Crystal & Space group & Method & Remark & Calculated bandgap [eV] & expt. \\
\hline
PbNd6Ge2S14 & P3, No. 143 & DFT-HSE06 & 4f levels left out & 1.89 & - \\
Li2O & P42/mnm & DFT-HSE06 & - & 5.21 & Li2O (Fm-3m): band gap 8.0 eV \\
Mg2CdBe2Te5 & Cc, No. 9 & DFT-HSE06 & - & 3.12 & - \\
MoAs2S & P-1 & HSE06+D3 & - & 0.00 & - \\